Calculated properties

With r²SCAN, we obtain for ZrTiN2 [P4/mmm] a compression modulus of 272 GPa.

With PBE, we obtain for a 2D slab of MoS2 a lowest optical-branch frequency at the BZ center (negative for an imaginary mode) of 275.3 cm-1.

Calculations on Hf3S4Se2 [#156] with rev-vdW-DF2 yield a unit-cell edge length a of 3.653 Å, a lattice constant c of 17.83 Å, a calculated density of 6.621 g/cm³ and an average distance from each atom to its closest neighbor of 2.572 Å.

With PBE, we obtain for Ba2FeNbO6 [#38] ((001) plane strained biaxially by +1.6%, remaining dimensions unchanged) a magnetic moment per atom of 0.43 μB per atom.

Calculations on PtCo5Si3 [#38] with PET-OMat-S (machine-learned potential) yield a Voigt–Reuss–Hill shear modulus of 67.62 GPa, a Young's modulus (Voigt–Reuss–Hill average) of 180.9 GPa, a Hill-averaged Poisson ratio of 0.338, a polycrystalline longitudinal sound velocity of 5.596 km/s, a transverse elastic wave velocity in the polycrystal of 2.770 km/s and a Debye characteristic temperature from elastic data of 404.1 K.

With PBEsol, we obtain for PdCdSi [#69] an electronic DOS in a window of about ±0.2 eV centered on the Fermi energy of 0.336 states/eV per atom.

With PBEsol, we obtain for ScCu2AlO4 [#12] a volume per atom of 11.3 A^3/atom.

Calculations on TiNbO4 [#115] with SevenNet-0 (machine-learned potential) yield a C11 of 245.7 GPa, a C12 of 210.1 GPa, a C13 of 65.40 GPa, a C33 of 167.3 GPa and a C44 of -25.54 GPa.

With revPBE, we obtain for TiNbGe2Si2 [#5] a calculated band gap of 0.00 eV.

With SevenNet-l3i5 (machine-learned potential), we obtain for SnSi3O8 [#42] (under 1 GPa pressure) a volume per atom of 20.1 A^3/atom.

With MACE-MPA-0+D3(BJ) (machine-learned potential), we obtain for Cu2InGaO4 [#164] (+1.5% axial strain along [0001] at fixed cross-section) (remark: without LO-TO splitting) a highest phonon wavenumber at q = 0 (without LO–TO splitting) of 646 cm-1.

Calculations on GeSc2SeTe3 [#44] (under 1.5 GPa pressure) with PBE yield a volume per atom of 27.4 A^3/atom.

With PBE, we obtain for CaCuTiO4 [#107] (with the lattice vectors of SrCuTiO4) an average distance from each atom to its closest neighbor of 2.022 Å and a Ca-site bond length averaged over the 8 nearest neighbours of 2.534 Å.

With PBE, we obtain for Sr2TiNbO6 [P4/mmm] (+0.8% biaxial strain in the (100) plane) a lattice constant c of 8.065 Å, a calculated density of 5.268 g/cm³, an average distance from each atom to its closest neighbor of 2.152 Å, a shortest Ti nearest-neighbour distance of 1.994 Å, a largest Ti–ligand distance in the first coordination shell of 2.019 Å and a strain along the (100) plane normal of -0.427 %.

Calculations on TiSiC2 [P3m1] (+1.6% biaxial strain in the (11-20) plane) with PBEsol yield an E_strained − E_unstrained of 5.106 meV/atom and a mean in-plane normal stress in the tension-positive convention of 4.910 GPa.

Calculations on Cu2GaAlTe4 [#82] ((001) biaxial strain, ε = -0.5%) with PBEsol yield a unit-cell edge length a of 5.965 Å, a lattice constant c of 12.03 Å, a calculated density of 5.698 g/cm³, an average distance from each atom to its closest neighbor of 2.567 Å, a shortest Te nearest-neighbour distance of 2.543 Å and a largest Te–ligand distance in the first coordination shell of 2.640 Å.

With PBE, we obtain for VSnS4 [#10] (remark: doubtful: it includes the strain energy of another functional's geometry) a formation energy of -0.50 eV per atom.

Calculations on CdSnSe2 [#99] with rev-vdW-DF2 yield a volume per atom of 27.2 A^3/atom.

Calculations on CrMoNi6 [#25] with PBE yield an electronic DOS in a window of about ±0.2 eV centered on the Fermi energy of 1.069 states/eV per atom, a spin polarization near the Fermi level of 24.68 % and a largest atomic spin magnetic moment of 1.777 μB.

Calculations on AlB2-type VB2 (uniaxial strain ε = -1.6% along [1-100]) with PBE (remark: without LO-TO splitting) yield a highest phonon wavenumber at q = 0 (without LO–TO splitting) of 961 cm-1.

With PBE, we obtain for a 2D slab of ReSeTe (remark: doubtful) an electron work function of 3.44 eV.

Calculations on AgMoP2Se6 [#5] with rev-vdW-DF2 yield a formation energy of -0.10 eV per atom.

Calculations on BaSe3 [P-421m] (+0.75% biaxial strain in the (001) plane) with vdW-DF-cx yield a lowest optical-branch frequency at the BZ center (negative for an imaginary mode) of 58.28 cm-1.

With PBE, we obtain for CoAg [#221] (remark: without LO-TO splitting) a highest phonon wavenumber at q = 0 (without LO–TO splitting) of 209 cm-1.

Calculations on rock-salt LuS [Fm-3m] (-3% biaxial strain in the (110) plane) with PBE+D3(BJ) yield an E_strained − E_unstrained of 21.62 meV/atom and a mean in-plane normal stress in the tension-positive convention of -6.736 GPa.

With LDA, we obtain for TiSi3O8 [R3m] a volume per atom of 18.5 A^3/atom.

With r²SCAN, we obtain for Pb3S2Se [#139] (uniaxial strain ε = +1.5% along [001]) a volume per atom of 27.9 A^3/atom.

Calculations on CaF2-type CoSi2 ((001) biaxial strain, ε = -1.2%) with GFN1-xTB (tight binding) yield a volume per atom of 13.6 A^3/atom. When unstrained CoSi2 (Fm-3m) is measured, the volume is 12.87 Å³/atom (diffraction).

Calculations on MnCd3O4 [#123] with r²SCAN yield an electronic DOS in a window of about ±0.4 eV centered on the Fermi energy of 0.035 states/eV per atom and a largest atomic spin magnetic moment of 4.563 μB.

With HSE06, we obtain for a sheet of SnS2 an electron affinity of 4.98 eV.

With PBE, we obtain for B1 ScAs a DOS(E_F) of 0.132 states/eV per atom.

With Stillinger-Weber (force field), we obtain for Zn6S2Se3Te [#8] a volume per atom of 22.8 A^3/atom.